First-principles data

ordered GaSe0.5S0.5 in P-3m1, trigonal, 2D slab, number of layers: 1; HSE06@PBE (remark: doubtful); E_vac − E_VBM: 6.68 eV
manganese phosphorus trisulfide (MnPS3), 2D slab; DFT (PBEsol); E_vac − E_VBM: 5.21 eV
orthorhombic cadmium stannate, (010)-oriented surface, 5.0-Å-thick slab; DFT (PBEsol); E_vac − E_VBM: 5.71 eV
Ga2Al2SiO8 in C2/m, monoclinic, (001)-oriented surface, 22.3-Å-thick slab; DFT (PBEsol); E_vac − E_VBM: 6.68 eV
zinc-blende ZnSe in F-43m, (110) surface, 11.8 Å film; DFT (PBE); E_vac − E_VBM: 5.55 eV; vs expt.: ionisation energy 6.82 eV ((110) face, photothreshold)
ordered Si0.5Ge0.25Sn0.25 in R3m, rhombohedral, (11-20)-oriented surface, d_slab = 6.2 Å, hydrogen termination; DFT (PBE); E_vac − E_VBM: 4.77 eV
ordered Cd0.2Hg0.8Se0.8Te0.2 in Imm2, orthorhombic, (010)-oriented surface, 9.0-Å-thick slab; DFT (PBE); E_vac − E_VBM: 5.25 eV
Zn2PBr in P3m1, trigonal, 2D slab, number of layers: 1; PBE+D3(BJ) (remark: doubtful); E_vac − E_VBM: 4.23 eV
BaCdSbF in P4/nmm, tetragonal, (100)-oriented surface, 6.8-Å-thick slab; r2SCAN meta-GGA; E_vac − E_VBM: 3.28 eV
baddeleyite-type titanium dioxide in P21/c, monoclinic, (001)-oriented surface, 9.9-Å-thick slab; DFT (PBEsol); E_vac − E_VBM: 7.69 eV; vs expt.: TiO2 (P42/mnm): ionisation energy 7.36 eV (single crystal, (001) face, photoelectron spectroscopy)
InGaSeTe in Cm, sheet, 1 layer; DFT-LDA (remark: doubtful); E_vac − E_VBM: 5.53 eV
ordered Hf0.5Zr0.25Ti0.25NBr in Fmm2, orthorhombic, 2D slab, number of layers: 1; rev-vdW-DF2 (remark: doubtful); E_vac − E_VBM: 6.65 eV